DFT (LDA) run on ZnSn3 in P63/mmc finished: mean atomic volume = 23.4 Å³ per atom
DFT-PBEsol run on Mg2SiO4 in Pbam finished: mean atomic volume = 8.8 Å³ per atom; vs experiment: Mg2SiO4 (Pnma): volume 10.34 Å³/atom (diffraction)
DFT-PBE run on CoRh2O4 in Fd-3m, no. 227, P = 2 GPa finished: cell parameter a = 8.526 angstrom, density = 7.046 g/cc, average nearest-neighbor distance ⟨dNN⟩ = 1.998 angstrom, shortest bond length from Co to its first coordination sphere = 1.972 angstrom, first-shell Co bond distance (max.) = 1.972 angstrom, ΔV/V = -1.066 %; vs experiment: CoRh2O4 (Fd-3m) at ambient pressure: a = 8.495 Å (powder, diffraction)
GW (G0W0@PBEsol) run on ordered Ge0.125Si0.875 in Cm, no. 8, relaxed from P1 finished: calculated energy band gap = 0.99 eV